Ca2NI (space group P63/mmc) | r2SCANh | calculated minimum vertical gap between the valence and conduction bands 3.54 eV | density ρ 4.04 g/cm3 | ΔE vs. competing phases -71 meV atom⁻¹
NaHSO4·H2O (space group Cc) | HSE06 | calculated minimum vertical gap between the valence and conduction bands 7.40 eV
VF2 (space group P42/mnm) | PBE | calculated minimum vertical gap between the valence and conduction bands 1.33 eV
ZrSnSe3 (space group P3m1) | HSE06 | calculated minimum vertical gap between the valence and conduction bands 0.86 eV | calculated band gap with SOC 0.10 eV [expt.: ZrSnSe3 (orthorhombic needle-like phase, Pnma): band gap 1.07 eV (powder, diffuse reflectance), band gap 1.0 eV (single crystal, 300 K, spectroscopic ellipsometry)]
Ac2Mg3P4 (space group P3m1) | r2SCANh | calculated minimum vertical gap between the valence and conduction bands 1.54 eV | density ρ 4.61 g/cm3 | ΔE vs. competing phases 33 meV atom⁻¹
Na4SO5 (space group C2/c) | HSE06 | calculated minimum vertical gap between the valence and conduction bands 4.45 eV
InAlSiSe4 (space group I-4) | HSE06 | calculated minimum vertical gap between the valence and conduction bands 2.34 eV
BaAl2S4 (space group I-4) | HSE06 | calculated minimum vertical gap between the valence and conduction bands 5.00 eV [expt.: BaAl2S4 (cubic, Pa-3): band gap 4.1 eV]
corderoite (Hg3S2Cl2) | PBE | calculated minimum vertical gap between the valence and conduction bands 1.95 eV [expt.: optical gap 3.2 eV]
CsLuO2 (space group P3121) | HSE06 | calculated minimum vertical gap between the valence and conduction bands 4.73 eV
LiAuI2 (space group P3221) | r2SCAN+rVV10 | calculated minimum vertical gap between the valence and conduction bands 3.42 eV
Na2FeF6 (space group P-31m) | r2SCAN+U | calculated minimum vertical gap between the valence and conduction bands 0.74 eV